{"formula": "R8 germanium", "xc": "PBE", "density of states N(E) averaged over approximately E_F ± 0.2 eV [states/eV per atom]": 0.141, "Hill shear modulus [GPa]": 39.39, "VRH Young's modulus [GPa]": 95.56, "total energy per atom referenced to the hexagonal diamond (lonsdaleite) phase [meV/atom]": 124.2, "Poisson's ratio from the Hill-averaged bulk and shear moduli": 0.213, "empirical-model Hv [GPa]": 5.948, "experiment": "Ge (Fd-3m): shear modulus 53.82 GPa (298 K, quasi-isotropic), Young's modulus 141 GPa (orientation average), Poisson's ratio 0.207 (isotropic average of measured elastic constants); Ge (diamond, Fd-3m): Knoop hardness 7.85 GPa (298 K)"}
{"formula": "RuNi", "sg": "R-3m", "xc": "PBEsol", "in-plane ρλ product [10⁻¹⁶ Ω m²]": 4.142, "c-axis resistivity–mean free path product [10⁻¹⁶ Ω m²]": 6.499}
{"formula": "fcc nickel", "xc": "PBE", "stiffness matrix element C12 [GPa]": 159.5, "stiffness matrix element C44 [GPa]": 131.0, "largest single-site spin moment (m_max) [μB]": 0.717, "experiment": "C12 147.3 GPa (cubic, single crystal, 298 K), C44 125 GPa (fcc), ordered moment 0.62 μB (for Ni, neutron scattering)"}
{"formula": "tellurium-I", "case": "-0.8% biaxial strain in the (0001) plane", "xc": "PBE+D3", "E_strain [meV/atom]": 1.032, "avg. in-plane stress (+ = tension) [GPa]": -0.559}
{"formula": "rhombohedral In₂CTe", "sg": "R3m, rhombohedral", "case": "+1% biaxial strain in the (0001) plane", "xc": "PBE", "volume per atom [A^3/atom]": 26.1}
{"formula": "Ti4Co7Al6", "sg": "Im-3m", "xc": "PBEsol", "remark": "doubtful", "electron spin polarization in an energy window around E_F [%]": -24.92}
{"formula": "BiSb3SeTe5", "sg": "Cm", "case": "-2.4% biaxial strain in the (100) plane", "xc": "r²SCAN+D3(BJ)", "remark": "doubtful: the gap is so narrow that the bands may be crossed or inverted", "calculated min. direct gap [eV]": 0.143}
{"formula": "orthorhombic ordered Zr₀.₂₅Ti₀.₇₅O₂", "sg": "C222, orthorhombic", "case": "-1% uniaxial strain along [001]", "xc": "PBE", "volume per atom [A^3/atom]": 12.4}